1. MgScPtAu(110) slab (F-43m, no. 216), 4.6 Å film: r²SCAN+SOC calculated VBM–CBM gap 0.0 eV
2. WRh₃ (P6₃/mmc, no. 194), Ag-for-W substitution, 1 in 6: r²SCAN+SOC near-Fermi-level density of states (DOS, window half-width ≈ 0.4 eV) 0.802 states/eV per atom
3. Cd4Zn3S4Se3 (R3m), P substituting for S (site 3 of 4), 1 in 12: HSE06 calculated occupied-unoccupied gap 0.000 eV
4. ZrTiAg, (100) film, about 9 Å thick: PBEsol WF 3.5 eV
5. perovskite gadolinium chromite: PBEsol (remark: not the ground state) a-axis length 5.521 Å, unit-cell parameter b 7.555 Å, c-axis lattice parameter 5.265 Å [measured: a = 5.526, b = 7.606, c = 5.314 Å (powder, X-ray diffraction, on the paper's own axes)]
6. CoSn₂ (cobalt distannide) (I4/mcm, no. 140), (100) face, 12.6 Å film: GAM near-Fermi-level density of states (DOS, window half-width ≈ 0.2 eV) 0.714 states/eV per atom
7. ordered Sn₀.₃₇₅Si₀.₆₂₅ (P3m1, no. 156), neutral vacant Sn site (next to 1 Si and 3 Sn), 32-atom cell: LAK near-Fermi-level density of states (DOS, window half-width ≈ 0.4 eV) 0.224 states/eV per atom
8. YSc3Sb4 (Cmmm), Zr substituting for Sc (site 1 of 2), 1 in 12: MACE-MPA-0 (machine-learned potential) ΔE_sub 0.6 eV
9. Nb₇Ru (I4/mmm, no. 139), neutral vacant Ru site, 32-atom cell: r2SCAN average outward movement of the atoms coordinating the defect site -0.003 Å, maximum displacement of a host atom from its unrelaxed position 0.039 Å
10. antiperovskite MgCo₃C, Cu-for-Mg substitution, 12.5% Cu: HISS (remark: doubtful: the cell isn't fully relaxed) near-Fermi-level density of states (DOS, window half-width ≈ 0.4 eV) 0.241 states/eV per atom, spin polarization near the Fermi level -73.51 %, total spin magnetic moment of the cell 44.87 μ_B, largest single-site spin moment (m_max) 2.076 μ_B
11. IrF4 (Fdd2), (010) surface, 11.9 Å film: PBEsol ionization potential 7.3 eV
12. In₃Ga₃P₂As₄ (P1, no. 1), Si-for-As substitution (site 3 of 4), 1 in 8: MS0 (remark: doubtful: it includes the strain energy of another functional's geometry) ΔE_sub 1.6 eV
13. Cu₂HgSiTeS₃ (Cm, no. 8): HSE06 calculated VBM–CBM gap 1.3 eV
14. MgTe (F-43m), Ge substituting for Mg, 1 in 27: DD-r²SCANH calculated widest band gap in the vicinity of the Fermi level 2.769 eV, calculated occupied-unoccupied gap 2.769 eV [measured: undoped MgTe (F-43m): band gap 3.6 eV]
15. ordered MoTa₀.₅Nb₀.₅As₃ (Cm, no. 8): r2SCAN average volume per atom 18 Å³/atom
16. rhombohedral perovskite potassium niobate, Zn-for-Nb substitution, 1 in 7: HSE06 (remark: doubtful: it includes the strain energy of another functional's geometry) ΔE_sub 12.4 eV
17. Mn3Rh2Se8 (C2/m): HISS (remark: not the ground state) largest single-site spin moment (m_max) 4.628 μ_B
18. Ba4PtAg2 (P-1), neutral Ag-on-Pt antisite, 35-atom cell, from the pure elements: HSE06 (remark: doubtful: it includes the strain energy of another functional's geometry) E_f 1.8 eV
19. Hf₂PdSb₃ (P-4m2, no. 115), Pt-for-Pd substitution, 1 in 4: r2SCAN a-axis length 3.940 Å, c-axis lattice parameter 8.551 Å, mean distance between the dopant and its 8 nearest neighbours 2.871 Å, change in average atomic volume -0.035 %
20. Sc₃Sb₂S(11-20) slab (P-3m1, no. 164), 7.8 Å film: SCAN+rVV10 (remark: doubtful: it includes the strain energy of another functional's geometry) E_surf 1.1 J/m²
21. Hf₅Se₄ (I4/m, no. 87), S-for-Se substitution, 1 in 12: r²SCAN+SOC near-Fermi-level density of states (DOS, window half-width ≈ 0.4 eV) 0.479 states/eV per atom
22. BaNi₄Ga₆ (P-6m2, no. 187), neutral vacant Ga site (12-fold site), 33-atom cell: AM05 near-Fermi-level density of states (DOS, window half-width ≈ 0.4 eV) 0.495 states/eV per atom
23. cubic Rb2TiF6 (Fm-3m), neutral O interstitial, 36-atom cell, from the pure elements: SevenNet-0 (machine-learned potential) E_f 2.3 eV
24. Mo₇CrN₈ (P3m1, no. 156), F-for-N substitution (site 4 of 4), 4.17% F: LDA near-Fermi-level density of states (DOS, window half-width ≈ 0.4 eV) 0.417 states/eV per atom
25. HfGaAl(001) slab (P4/nmm, no. 129), 20.9 Å film: r2SCAN near-Fermi-level density of states (DOS, window half-width ≈ 0.2 eV) 0.435 states/eV per atom
26. Zr₂V₃Pt(10-10) slab (P6₃/mmc, no. 194), 13.2 Å film: r2SCAN mean nearest-neighbour distance 2.612 Å, film thickness measured between the outermost atomic centers 11.64 Å, shortest interatomic contact 2.358 Å
27. Ta2As3P (C2/m), Pb substituting for As (8-fold site), 1 in 18: r2SCAN near-Fermi-level density of states (DOS, window half-width ≈ 0.4 eV) 0.203 states/eV per atom
28. YW₄O₁₂ (I4/mmm, no. 139), neutral H interstitial, 34-atom cell, from the pure elements: r2SCAN (remark: doubtful: a missing or small moment may come from starting with too little spin, or none) E_f 3.4 eV
29. TiMn₂Ge (Fm-3m, no. 225), Ta-for-Ti substitution, 1 in 8: GAM (remark: doubtful) near-Fermi-level density of states (DOS, window half-width ≈ 0.4 eV) 0.720 states/eV per atom, spin polarization near the Fermi level -19.50 %, total spin magnetic moment of the cell 38.56 μ_B, largest single-site spin moment (m_max) 3.056 μ_B
30. La₂MnIr₃P₄ (P-4m2, no. 115): r2SCAN a-axis length 4.197 Å, c-axis lattice parameter 9.529 Å
31. AlNbO₄ (aluminum niobate) (F-43m, no. 216), F-for-O substitution, 1 in 16: HSE06 calculated widest band gap in the vicinity of the Fermi level 4.839 eV, calculated occupied-unoccupied gap 1.032 eV, total spin magnetic moment of the cell 1 μ_B
32. CuAg₂O (C2/m, no. 12): PBEsol calculated VBM–CBM gap 0.0 eV